PBE+D3(BJ) gives cadmium mercury zinc sulfide (CdHgZnS3) [P3m1] ((0001) biaxial strain, ε = +2%) an E(ε) − E(0) of 5.485 meV/atom and an average in-plane stress (σxx + σyy)/2 (tensile > 0) of 1.911 GPa.
WC gives rhombohedral perovskite caesium germanium chloride ((0001) biaxial strain, ε = +0.75%) a volume of 29.3 Å³ per atom.
LDA gives fluorite-type stannic oxide (remark: doubtful: the gap is so narrow that the bands may be crossed or inverted) a theoretical band-gap energy of 0.03 eV. In the lab, SnO2 (P42/mnm) shows a band gap of 3.6 eV (300 K, optical).
AM05 predicts that yttrium indium nitride (YInN2) [P4/mmm] has a formation energy from the elements of -0.72 eV/atom.
GFN1-xTB (tight binding) predicts that ordered Si0.5Ge0.5 [P1] has a volume of 21.1 Å³ per atom.
rev-vdW-DF2 predicts that PbSnCl4 [C2/m] has a formation energy from the elements of -1.21 eV/atom.
PBE gives In6SbBi5 [Pmm2] ((001) biaxial strain, ε = +1%) an E(ε) − E(0) of 1.159 meV/atom and an average in-plane stress (σxx + σyy)/2 (tensile > 0) of 0.598 GPa.
PBE predicts that lithium zinc titanium hydride (Li2ZnTiH8) [P-1] (uniaxial strain ∥ [001]: +3%, transverse dimensions constant) (remark: doubtful) has an electron effective mass m* of 1.49 mₑ.
MACE-MPA-0 (machine-learned potential) gives Sn6As3I2Cl [C2/m] (pressure: 1.5 GPa) a volume of 29.1 Å³ per atom.
PBE predicts that a nanosheet of MoWS2Se2 (uniaxial ε = +0.8% along the shortest lattice translation) (remark: without LO-TO splitting) has a highest optical phonon frequency at Γ of 398 cm-1.
GW (G₀W₀@PBE) gives tin lead oxide (SnPbO2) [Cmc2_1] ((001) biaxial strain, ε = +4.5%) a theoretical band-gap energy of 1.76 eV.
PBE+U predicts that Co2Rb2Si2O7 [P-31m] has a cell length a of 5.230 Å and a lattice parameter c of 6.728 Å.
PBE predicts that PbSn intermetallic [R-3m] ((10-10) biaxial strain, ε = -1.5%) has a theoretical band-gap energy of 0.00 eV.
PET-OMat-S (machine-learned potential) gives ordered Ga0.8In0.2N [R-3m] a volume of 10.4 Å³ per atom.
WC gives Sn4SSeTe6 [Pm] an electronic density of states near the Fermi level (within about 0.4 eV) of 0.545 states/eV per atom.
PET-OMAD-S (machine-learned potential) predicts that niobium monophosphide (NbP) [F-43m] has a formation energy from the elements of -0.02 eV/atom.